NiAs-type PtBi: calculated and measured properties

Lattice constant a
- lab: 4.315 Å (NiAs type, powder, 298 K, X-ray diffraction)
- calculated, LDA: 4.337 Å
- calculated, r2SCAN: 4.383 Å
- calculated, PBE: 4.429 Å
- calculated, PBEsol: 4.365 Å

Superconducting temperature
- lab: 1.21 K (B8_1)
- lab: 1.24 K
- calculated, anisotropic Eliashberg theory in PBEsol: 0.6 K
- calculated, PBEsol+SOC: 0.75 K
- calculated, PBEsol+SOC, by Allen and Dynes formula: 0.86 K
- calculated, Eliashberg theory (on r2SCAN's linear response, with PBEsol's spin-orbit correction), by isotropic Eliashberg theory: 1 K
- calculated, r2SCAN, by McMillan's formula: 0.84 K
- calculated, PBEsol+SOC, by McMillan's formula: 0.85 K
- calculated, isotropic Eliashberg theory in PBEsol: 0.5 K
- calculated, r2SCAN: 0.74 K
- calculated, r2SCAN, by Allen and Dynes formula: 0.85 K

Debye temperature
- lab: 158 K (from the low-temperature heat capacity, on a single crystal)
- lab: 157.6 K (single crystal, calorimetric, T^3 term of the low-temperature heat capacity in 0.1 T)
- calculated, r2SCAN: 175 K
- calculated, PBEsol: 177.5 K
- calculated, PET-OMat-S (machine-learned potential): 171.1 K
- calculated, optB88-vdW: 165.8 K
- calculated, MACE-MPA-0 (machine-learned potential): 161.9 K
- calculated, PBE: 169.2 K
- calculated, PET-OMAD-S (machine-learned potential): 172.1 K